Simulation summary

| Compound | Space group | System | Functional | Remark | Highest zone-center phonon [cm⁻¹] | experiment |
|---|---|---|---|---|---|---|
| NiAgIn | F4̄3m | - | optB88-vdW | without LO-TO splitting | 202 | - |
| FeSi-type RuSi | P213 | +0.5% uniaxial strain along [110] | r²SCAN | without LO-TO splitting | 447 | - |
| Al₄SnSiTe₂ | I4̄ | - | PET-OMat-S (machine-learned potential) | without LO-TO splitting | 416 | - |
| YCoSn2 | Cmcm | - | HSE06 | without LO-TO splitting | 217 | - |
| WPd₃ | I4/mmm | - | PET-OMAD-S (machine-learned potential) | without LO-TO splitting | 214 | - |
| hafnium orthosilicate (HfSiO₄) | I4₁/amd | uniaxial [001] strain of +1% | r²SCAN | without LO-TO splitting | 1016 | unstrained HfSiO4 (I41/amd): highest zone-centre phonon 1022 cm⁻¹ (powder, Raman spectroscopy) |
| FeSi-type PdAl | - | (001)-plane biaxial strain: +2%, cell clamped out of plane | r²SCAN | without LO-TO splitting | 318 | - |
| SnMo₂S₅Se | Cm | (001)-plane biaxial strain: -3%, cell clamped out of plane | r2SCAN+rVV10 | without LO-TO splitting | 466 | - |
| Au₃In | Pm3̄m | - | PBEsol | without LO-TO splitting | 139 | - |
| CsLiZnSe₂ | I4̄m2 | - | LDA | without LO-TO splitting | 386 | - |
| Ti3Fe2Zn | P4/mmm | - | HSEsol | without LO-TO splitting | 380 | - |
| K2PbSe2O8 | R-3m | - | r²SCAN | without LO-TO splitting | 897 | - |
| gallium tantalate (GaTaO₄) | Cmmm | - | optB88-vdW | without LO-TO splitting | 810 | - |
| CdHg₄Se₃Te₂ | Imm2 | - | SOGGA | without LO-TO splitting | 173 | - |
| Sc2C | P-3m1 | +1% biaxial strain in the (0001) plane, other dimensions held | PET-OMat-S (machine-learned potential) | without LO-TO splitting | 436 | - |
| MgCu₄P₂ | P4₂/mnm | - | PET-OMAD-S (machine-learned potential) | without LO-TO splitting | 359 | - |